cubic strontium disilicide
functional: PET-OMat-S (machine-learned potential)
atomic volume: 23.5 Å^3/atom
experimental value: volume = 23.26 Å³/atom (diffraction)

orthorhombic ordered Zr0.5Ti0.5O2 (space group #59)
functional: SevenNet-0 (machine-learned potential)
atomic volume: 10.9 Å^3/atom

monoclinic CoIr2NiSi4 (space group #6)
functional: MACE-MPA-0 (machine-learned potential)
atomic volume: 13.3 Å^3/atom

HfZrTi2O8 (space group C222), +0.75% biaxial strain in the (001) plane
functional: PBEsol+U
atomic volume: 12.9 Å^3/atom

tetragonal hafnium silicon selenide (space group #129), +1% (001) biaxial strain
functional: GGA-PBEsol
atomic volume: 17.8 Å^3/atom
experimental value: unstrained HfSiSe (P4/nmm): volume = 18.27 Å³/atom (diffraction)

TiTaAl6 (space group C2/m)
functional: r²SCAN
atomic volume: 15.6 Å^3/atom

trigonal HfZrSnS6 (space group #156), +2% (0001) biaxial strain
functional: PET-OMAD-S+D3(BJ) (machine-learned potential)
atomic volume: 21.2 Å^3/atom

SnZn4SeTe4 (space group Cm)
functional: PET-OMAD-S (machine-learned potential)
atomic volume: 26.1 Å^3/atom